Simulation summary

HSE run on Li2BeSiTe4 (I-4), B substituting for Be, 1 in 4 finished: calculated largest gap near EF = 1.945 eV, calculated HOMO-LUMO gap = 0.000 eV
r²SCAN run on PbSnS2 (R3m), Ge substituting for Sn, 1 in 7 finished: calculated largest gap near EF = 0.621 eV, calculated HOMO-LUMO gap = 0.621 eV; vs experimental value: undoped PbSnS2 (Pnma): optical gap 1.05 eV
HSE run on ordered ZnIn₁.₅Al₀.₅O₄ (R3̄m, No. 166) finished: calculated largest gap near EF = 3.335 eV, calculated HOMO-LUMO gap = 3.335 eV
HSE run on orthorhombic iron disilicide, Na replacing Fe (site 2 of 2), 1 of 16 replaced finished: calculated largest gap near EF = 0.285 eV, calculated HOMO-LUMO gap = 0.000 eV; vs experimental value: undoped FeSi2 (Cmce): band gap 0.87 eV (direct, optical absorption)
HSE run on Cs₄Rb₂SbBi (P6̄m2, No. 187), K replacing Cs (next to 1 Bi, 4 Cs, 3 Rb and 3 Sb), 1 of 16 replaced finished: calculated largest gap near EF = 0.448 eV, calculated HOMO-LUMO gap = 0.448 eV
HSE03 run on Ba2TiSnO6 (Fm-3m), Se substituting for O, 1 in 24 finished: calculated largest gap near EF = 3.217 eV, calculated HOMO-LUMO gap = 3.217 eV
HSE run on RbK₂IrH₆ (Fm3̄m, No. 225), neutral Rb-on-K antisite, 30-atom supercell finished: calculated largest gap near EF = 4.687 eV, calculated HOMO-LUMO gap = 4.687 eV
DFT-LDA run on NbGaF₆ (P312, No. 149), neutral O interstitial, 24-atom supercell finished: calculated largest gap near EF = 2.741 eV, calculated HOMO-LUMO gap = 2.741 eV
rVV10 run on Hf3Sn2S2Se8 (P-3m1), neutral S vacancy, 45-atom cell finished: calculated largest gap near EF = 0.255 eV, calculated HOMO-LUMO gap = 0.255 eV
RS-DDH run on Mg₃S₂Se (Immm, No. 71), P replacing S, 1 of 18 replaced (remark: doubtful: the run may have ended in a false, metastable or unconverged electronic or spin state) finished: calculated largest gap near EF = 1.982 eV, calculated HOMO-LUMO gap = 0.000 eV
HISS+SOC run on Pb5CdSe3Te3 (P3m1), neutral Te vacancy (site 1 of 3), 36-atom cell finished: calculated largest gap near EF = 0.227 eV, calculated HOMO-LUMO gap = 0.227 eV
optB88-vdW run on MgCN2 (Pnma) finished: calculated largest gap near EF = 4.455 eV, calculated HOMO-LUMO gap = 4.455 eV
HSE06+D3(BJ) run on TiSnSe4 (P-3m1), Ta substituting for Ti, 1 in 6 finished: calculated largest gap near EF = 0.201 eV, calculated HOMO-LUMO gap = 0.000 eV
GGA-PBEsol run on strontium hafnate (SrHfO₃) (Pnma, No. 62) finished: calculated largest gap near EF = 4.160 eV, calculated HOMO-LUMO gap = 4.160 eV; vs experimental value: SrHfO3 (Pnma): band gap 6.1 eV (film, spectroscopic ellipsometry)
DD-r²SCANH run on ScBiO4 (Cmmm), Cd substituting for Sc, 1 in 4 finished: calculated largest gap near EF = 0.951 eV, calculated HOMO-LUMO gap = 0.000 eV, net magnetic moment of the simulation cell (spin only) = 1 μ_B, largest on-site spin moment = 0.178 μ_B
r²SCAN run on galena (PbS) (Fm-3m), neutral Li interstitial, 32-atom cell finished: calculated largest gap near EF = 0.572 eV, calculated HOMO-LUMO gap = 0.000 eV; vs experimental value: undoped PbS (Fm-3m): band gap 0.41 eV (bulk)
AM05 run on SrSiO3 (Pm-3m), Sc substituting for Sr, 1 in 8 finished: calculated largest gap near EF = 2.965 eV, calculated HOMO-LUMO gap = 0.000 eV
HSE run on LuH2Br, neutral H vacancy (10-fold site) in a sheet, 32-atom cell finished: calculated largest gap near EF = 1.808 eV, calculated HOMO-LUMO gap = 0.000 eV
DFT-LDA run on YScInN₃ (C2, No. 5) finished: calculated largest gap near EF = 1.391 eV, calculated HOMO-LUMO gap = 1.391 eV
GGA-PBEsol run on Ba2H3I (P-3m1), neutral I vacancy, 24-atom cell finished: calculated largest gap near EF = 0.690 eV, calculated HOMO-LUMO gap = 0.202 eV
HSE run on BaBiBS₄ (P1̄, No. 2), In replacing B, 1 of 6 replaced finished: calculated largest gap near EF = 2.520 eV, calculated HOMO-LUMO gap = 2.520 eV; vs experimental value: undoped BaBiBS4 (C2/m): band gap 2.34 eV (experimental value quoted from Geng et al.)
HISS run on Ac2O3 (P-3m1), N substituting for O (6-fold site), 1 in 27 finished: calculated largest gap near EF = 3.261 eV, calculated HOMO-LUMO gap = 3.261 eV, net magnetic moment of the simulation cell (spin only) = 1 μ_B, largest on-site spin moment = 0.879 μ_B
DD-r²SCANH run on CdI2-type silicon disulfide (P3̄m1, No. 164) finished: calculated largest gap near EF = 2.616 eV, calculated HOMO-LUMO gap = 2.616 eV
GGA-PBEsol run on ordered Ga₀.₇₅Al₀.₂₅P₀.₈₇₅Sb₀.₁₂₅ (P1, No. 1), neutral Ga-on-P antisite (site 7 of 7), 32-atom supercell finished: calculated largest gap near EF = 0.401 eV, calculated HOMO-LUMO gap = 0.000 eV